First-principles data

crystal  space group  case  functional  ionization potential [eV]  lab value
TiO2  Pnma  (001) surface, 13.6 Å film  WC  6.26  TiO2 (P42/mnm): ionisation energy = 7.36 eV (single crystal, (001) face, photoelectron spectroscopy)
Cd2BaSb2 (10-11) surface  #164  slab thickness = 11.0 Å  GGA-PBEsol  3.79  -